First-principles data

Stillinger-Weber (force field) gives Hg₄TeSSe₂ (Pm) a volume per atom of 28.6 Å³ per atom.
PET-OMAD-S (machine-learned potential) gives AlBP₂ (Cm) a volume per atom of 17.3 Å³ per atom.
PET-OMat-S+D3(BJ) (machine-learned potential) predicts that YSc₅N₆ (P4/mmm) has a volume per atom of 11.8 Å³ per atom.
PET-MAD-S 1.6 (machine-learned potential) gives In₈CuAg₃ (C222) (biaxially strained by -1.5% in the (001) plane) a volume per atom of 21.5 Å³ per atom.
Measurements on unstrained Cu2ZnSnS4 (I-4) find a volume of 20.02 Å³/atom (293 K, diffraction). revPBE+D3(BJ) predicts that Cu2ZnSnS4 (I-4) (+3% uniaxial strain along [100]) has a volume per atom of 19.8 Å³ per atom.
DFT-PBEsol gives ZnPbSTe (R3m) a volume per atom of 29.3 Å³ per atom.
PET-OMat-S (machine-learned potential) predicts that Ge₆SeTe₅ (Cm) has a volume per atom of 27.7 Å³ per atom.
PET-OMAD-S (machine-learned potential) gives MoNb (Cmmm) a volume per atom of 16.3 Å³ per atom.
PET-OMat-S (machine-learned potential) predicts that MnY₂BaO₅ (Immm) (under uniaxial strain of -0.8% in the [100] direction) has a volume per atom of 14.6 Å³ per atom.
PET-MAD-S 1.6 (machine-learned potential) gives Sn2Hg3Se4Te (I4mm) a volume per atom of 26.4 Å³ per atom.
rVV10 predicts that Pb₂Si₂Se₃Te₃ (Cm) has a volume per atom of 29.3 Å³ per atom.
MACE-MPA-0 (machine-learned potential) gives BaCaO2 (P-6m2) a volume per atom of 17.8 Å³ per atom.
SevenNet-l3i5 (machine-learned potential) gives Sr2HfZrO6 (Pmna) a volume per atom of 14.2 Å³ per atom.
DFT (LDA) gives Sn4C3Ge (R3m) (+2.4% biaxial strain in the (0001) plane) a volume per atom of 18.3 Å³ per atom.
r2SCAN+rVV10 predicts that BiPdAuIn (F-43m) has a volume per atom of 21.1 Å³ per atom.
DFT-PBEsol gives Al₃Sc₂InN₆ (Amm2) a volume per atom of 10.1 Å³ per atom.